Task: estimate the r2SCAN meta-GGA result for Sc6Ti2O13 (Cm, no. 8).
Answer: rigidity modulus 63.7 GPa and modulus of elasticity 169 GPa

Q: What does r2SCAN meta-GGA give for half-Heusler TiCoSb (F-43m)?
A: The rigidity modulus is 85 GPa and the modulus of elasticity is 215 GPa.
In the lab, it shows a Young's modulus of 196 GPa (sound velocities).